Computed values

At the DFT-r2SCAN level, MgZnO2 (C2/m) shows a theoretical bandgap of 2.90 eV. Experimentally, MgZnO2 (alloy, P63mc) has a band gap of 4.5 eV (film).
At the B3LYP-D3(BJ) saddle energies with OrbMol vibrations in transition-state theory level, Ge(iPr)Cl2(N(C(C)C)C(C)CF), 400 °C shows a log (base 10) of the selectivity factor for oxide of 0.10.
According to vdW-DF-cx, ThSn$_{2}$O$_{4}$ (I4/mmm) has a theoretical ΔE (lowest direct gap − fundamental gap, free-standing 1L) of 0.40 eV, an isolated-layer ionization energy IE (work function if metallic) of 5.42 eV, a vacuum potential step across an isolated monolayer of 0.00 eV, a theoretical band gap shift of the free-standing single layer relative to the bulk of 0.81 eV and an isolated-layer net areal moment density m/A of 0 μB per nm².
At the VASP (HSE06 on PBE+U geometries) level, the Cd point defect in the Ga$_{30}$In$_{6}$N$_{36}$ host shows a hole capture barrier height of 0.0591 eV and a log₁₀ of the hole capture coefficient C$_{p}$ of -5.25 cm³/s.
At the DFT-PBE level, a (0001) slab of CaLu$_{3}$O$_{2}$N$_{2}$ (R$\bar{3}$m) shows an E$_{vac}$ − E$_{F}$ of 3.39 eV.
At the DFT-r2SCAN level, K$_{2}$LiCuF$_{4}$ (P4/mmm) shows a r2SCAN high-frequency relative permittivity of 2.29.
According to DFT-r2SCAN, GaN: GaN with 1 C and 1 O added, and 1 N removed, in charge state +2, structure 0c1b67 has an energy relative to the initial configuration of -4.99 eV.
At the DFT-r2SCAN level, Y2Rh2Al (C2/c) shows a theoretical bandgap of 0.00 eV.